With r2SCAN+rVV10 shifted to the HSE06 gap, we obtain for monoclinic C10H8N2O2 (C2/c, no. 15) a principal refractive index at 589 nm (axis inclined 42° to c) of 1.76, a RI at 589 nm (along b) of 2.12 and an index of refraction at 24° to the a-axis for a wavelength of 589 nm of 2.19.

As measured, LaBi2O4Cl (P21/c) has a band gap of 2.79 eV (powder, optical absorption edge). Calculations on tetragonal LaBi2O4Cl (P4/mmm, no. 123) with r2SCAN + spin-orbit coupling yield a r2SCAN band gap with spin-orbit coupling of 1.50 eV.

With r²SCAN, we obtain for Sc3C4 (P4/mnc) a Sc 3d electron count per atom (filled states) of 1.7, an occupied Sc 3d band center relative to the Fermi level of -2.75 eV, a C 2p electron count per atom (filled states) of 3.3 and an occupied C 2p band center relative to the Fermi level of -3.87 eV.

Calculations on orthorhombic Cu2SiO3 (Cmc21, no. 36) with r²SCAN yield a m*_DOS (electrons) of 0.81 m₀, an effective density of states for electrons at T = 300 K of 1.8e+19 cm^-3, an energy separation between the two lowest conduction bands of 1.73 eV, a hole mass of 2.1 m₀, a valence-band density-of-states effective mass of 2.9 m₀ and a VB effective density of states at 300 K of 1.2e+20 cm^-3.

With r²SCAN, we obtain for FeCo4Ga (C2/m) an elastic tensor component C11 of 285 GPa, an elastic tensor component C12 of 155 GPa, an elastic tensor component C13 of 122 GPa, an elastic tensor component C22 of 250 GPa, an elastic tensor component C23 of 150 GPa and an elastic tensor component C33 of 249 GPa.

With r²SCAN, we obtain for tetragonal Ca2TiRh4As3 (P-4m2, no. 115) an E_form of -0.92 eV/atom.

With r²SCAN, we obtain for tetragonal PdPtAu6 (P4/mmm, no. 123) a D(EF) with spin-orbit interaction of 0.39 per eV per atom.

Calculations on tetragonal Ba2YUO6 (I4/m, no. 87) with r2SCAN+U yield an average Bader charge of Ba of 1.58 e, an average Bader charge of Y of 2.22 e, an average Bader charge of U of 2.77 e and an average Bader charge of O of -1.36 e.

Calculations on rhombohedral Na3Ce3TiS8 (R-3m, no. 166) with r²SCAN yield a net magnetization of 0.20 Bohr magnetons per atom.

With HSE, we obtain for monoclinic Cs3VF6 (P21/c, no. 14) a theoretical E_gap of 3.73 eV.

With r²SCAN, we obtain for orthorhombic NiSnGe (Pnma, no. 62) a mean Ni Bader volume of 14.0 Å3, a mean Sn Bader volume of 20.8 Å3 and a mean Ge Bader volume of 18.5 Å3.

Calculations on tetragonal Sr3Ta2O2N4 (I4/mmm, no. 139) with r²SCAN yield a volume-normalized absorption cross section of a small nanosphere in water (400–700 nm) of 4.8 μm²/μm³ and a volume-normalized absorption cross section of a small nanosphere in water (700–1350 nm) of 1.6 μm²/μm³.

With r2SCAN+rVV10, we obtain for monoclinic Nb2SiSe4 (P21/c, no. 14) a hole effective mass along the b axis of 0.44 m₀, a valence-band hole effective mass at an angle of 4° to a of 1.1 m₀ and a hole effective mass mh* at 4° from the (001) normal of 3.0 m₀.

With r²SCAN, we obtain for monoclinic LiAg5F8 (C2, no. 5) an E_form of -1.49 eV/atom.

With HSE, we obtain for magnesioferrite (magnesium ferrite) a theoretical E_gap of 2.93 eV.

Calculations on monoclinic YBi2S4Cl (C2/m, no. 12) with HSE yield a theoretical E_gap of 2.45 eV.

Calculations on LaAs3 (C2/m) with r²SCAN yield an elastic tensor component C11 of 118 GPa, an elastic tensor component C12 of 53.3 GPa, an elastic tensor component C13 of 38.8 GPa, an elastic tensor component C22 of 115 GPa, an elastic tensor component C23 of 50.8 GPa and an elastic tensor component C33 of 104 GPa.

Calculations on BaZn6Ge2 (P4/mmm) with r²SCAN yield a theoretical E_gap of 0.00 eV.

With r2SCAN+rVV10, we obtain for Tl9GdTe6 (I4/m) an average volume per atom of 32.5 Å^3/atom.

With r²SCAN, we obtain for rhombohedral Li2BaIn2Sn2 (R-3m, no. 166) a D(EF) with spin-orbit interaction of 0.11 per eV per atom.

With r²SCAN, we obtain for Cd2ScSbO6 (R3) a hydrostatic pressure coefficient of the energy gap of 33.2 meV/GPa, a theoretical volume deformation potential of the band gap aV of -5.40 eV, a theoretical change in the smallest direct energy gap per unit volumetric strain of -5.40 eV and a modulus of hydrostatic compression of 163 GPa.

With r2SCAN+rVV10, we obtain for monoclinic C4H12N4O6 (C2/c, no. 15) a mean C Bader volume of 7.9 Å3, a mean H Bader volume of 4.8 Å3, a mean O Bader volume of 15.5 Å3 and a mean N Bader volume of 7.8 Å3.

With r2SCAN+rVV10, we obtain for Ge4Te2SeS (Fmm2) an interband ε2 at 3 eV of 18 and an interband ε2 at 5 eV of 5.7.

With r²SCAN, we obtain for rhombohedral La2Pd6Ga (R-3m, no. 166) a distance between the nearest palladium and gallium atoms of 2.49 Å and a distance between the nearest lanthanum and palladium atoms of 2.97 Å.